At the PET-OMat-S (machine-learned potential) level, MgTaAu2 (space group I4/mmm) (remark: without LO-TO splitting) shows a highest zone-center phonon frequency of 243 cm⁻¹.
At the DFT-PBEsol level, Cu3Au-type Pt3Ti (remark: without LO-TO splitting) shows a highest zone-center phonon frequency of 177 cm⁻¹.
At the HSE06+D3(BJ) level, C2H3AgClN (space group No. 11) (under 6 GPa) (remark: without LO-TO splitting) shows a highest zone-center phonon frequency of 3181 cm⁻¹.
According to DFT-PBEsol, ordered In0.75Ga0.25P0.5As0.5 (space group No. 38) (remark: without LO-TO splitting) has a highest zone-center phonon frequency of 323 cm⁻¹.
According to r2SCAN+D4, copper(I) tetracyanoborate (CuBC4N4) (space group No. 215) (biaxially strained by -0.8% in the (001) plane) (remark: without LO-TO splitting) has a highest zone-center phonon frequency of 2321 cm⁻¹.
At the DFT-r2SCAN level, As3GaIn2 (space group No. 36) (remark: without LO-TO splitting) shows a highest zone-center phonon frequency of 253 cm⁻¹.
According to MACE-MPA-0 (machine-learned potential), BaGe2PdSi (space group No. 107) (remark: without LO-TO splitting) has a highest zone-center phonon frequency of 256 cm⁻¹.
According to DFT-HSE06, Cs2HfI6 (space group Fm-3m) (remark: without LO-TO splitting) has a highest zone-center phonon frequency of 151 cm⁻¹.
At the DFT-r2SCAN level, Ag7Si (space group No. 225) (remark: without LO-TO splitting) shows a highest zone-center phonon frequency of 180 cm⁻¹.
According to DFT-PBEsol, CInNSi (space group No. 156) (remark: without LO-TO splitting) has a highest zone-center phonon frequency of 804 cm⁻¹.
According to BEEF-vdW, CdLaLuSiO6 (space group R3) (remark: without LO-TO splitting) has a highest zone-center phonon frequency of 680 cm⁻¹.
According to r2SCAN+D3(BJ), S2Se4Zr3 (space group No. 164) (+2% biaxial strain in (0001), no Poisson relaxation) (remark: without LO-TO splitting) has a highest zone-center phonon frequency of 312 cm⁻¹.
At the PET-OMat-S (machine-learned potential) level, Mg2Se4Sn (space group No. 121) (remark: without LO-TO splitting) shows a highest zone-center phonon frequency of 263 cm⁻¹.
Experiment gives unstrained HfSiO4 (I41/amd) a highest zone-centre phonon of 1018 cm⁻¹ (Raman spectroscopy). At the SevenNet-l3i5 (machine-learned potential) level, hafnon (hafnium silicate) (uniaxially strained by +1.5% along [001], zero transverse strain) (remark: without LO-TO splitting) shows a highest zone-center phonon frequency of 942 cm⁻¹.
At the DFT-r2SCAN level, FeIr7 (space group No. 225) (under 15 GPa) (remark: not the ground state; without LO-TO splitting) shows a highest zone-center phonon frequency of 235 cm⁻¹.
At the SevenNet-0 (machine-learned potential) level, Al3Au4 (space group No. 139) (remark: without LO-TO splitting) shows a highest zone-center phonon frequency of 308 cm⁻¹.
At the DFT-PBEsol level, CrNbO6Sr2 (space group No. 12) (+1% uniaxial strain parallel to [010]) (remark: not the ground state; without LO-TO splitting) shows a highest zone-center phonon frequency of 799 cm⁻¹.
According to PET-OMat-S (machine-learned potential), ordered Hf0.5Ti0.5Au (space group No. 99) (under 5 GPa) (remark: without LO-TO splitting) has a highest zone-center phonon frequency of 255 cm⁻¹.
At the MACE-MPA-0 (machine-learned potential) level, AgCrHf (space group No. 129) (remark: without LO-TO splitting) shows a highest zone-center phonon frequency of 233 cm⁻¹.
According to DFT-HSE06, Hf2NSc (space group No. 65) (remark: without LO-TO splitting) has a highest zone-center phonon frequency of 600 cm⁻¹.
According to DFT-r2SCAN, Ga3LaRh (space group No. 107) (with the lattice vectors of LaRhSi3) (remark: without LO-TO splitting) has a highest zone-center phonon frequency of 280 cm⁻¹.
In the lab, unstrained PbTe (rocksalt, Fm-3m) shows a highest zone-centre phonon of 25.81 cm⁻¹ (single crystal, 100 K, inelastic neutron scattering). According to DFT-HSE06, rock-salt PbTe (space group Fm-3m) (+1.2% uniaxial strain along [111]) (remark: without LO-TO splitting) has a highest zone-center phonon frequency of 22 cm⁻¹.
At the PET-OMat-S (machine-learned potential) level, CaP2Pd2 (space group No. 123) (remark: without LO-TO splitting) shows a highest zone-center phonon frequency of 402 cm⁻¹.
According to MACE-MPA-0 (machine-learned potential), LiSSeY (space group No. 160) (remark: without LO-TO splitting) has a highest zone-center phonon frequency of 292 cm⁻¹.
According to MACE-MPA-0 (machine-learned potential), CaCdO2 (space group No. 152) (remark: without LO-TO splitting) has a highest zone-center phonon frequency of 477 cm⁻¹.
At the MACE-MPA-0 (machine-learned potential) level, La2MnCoSi6 (space group Amm2) (-2.25% biaxial strain in the (001) plane, other dimensions held) (remark: without LO-TO splitting) shows a highest zone-center phonon frequency of 361 cm⁻¹.
According to HSE06+D3(BJ), Hf2PtS5Se (space group No. 156) (remark: without LO-TO splitting) has a highest zone-center phonon frequency of 357 cm⁻¹.
As measured, unstrained CuLaO2 (3-layer polytype, R-3m) has a highest zone-centre phonon of 652 cm⁻¹ (powder, Raman). At the DFT-PBEsol level, delafossite CuLaO2 (space group No. 166) (uniaxially strained by +3% along [11-20], zero transverse strain) (remark: without LO-TO splitting) shows a highest zone-center phonon frequency of 631 cm⁻¹.
According to SevenNet-l3i5 (machine-learned potential), KTaF6 (space group R-3m) (remark: without LO-TO splitting) has a highest zone-center phonon frequency of 661 cm⁻¹.
According to HSEsol, F6NiSn (space group No. 148) (under 2.5 GPa) (remark: without LO-TO splitting) has a highest zone-center phonon frequency of 644 cm⁻¹.
According to HSE03, L12 Rh3Zr (+3.6% biaxial strain in (111), no Poisson relaxation) (remark: without LO-TO splitting) has a highest zone-center phonon frequency of 192 cm⁻¹.
At the DFT-r2SCAN level, Hg4ZnS5 (space group I-4m2) (remark: without LO-TO splitting) shows a highest zone-center phonon frequency of 283 cm⁻¹.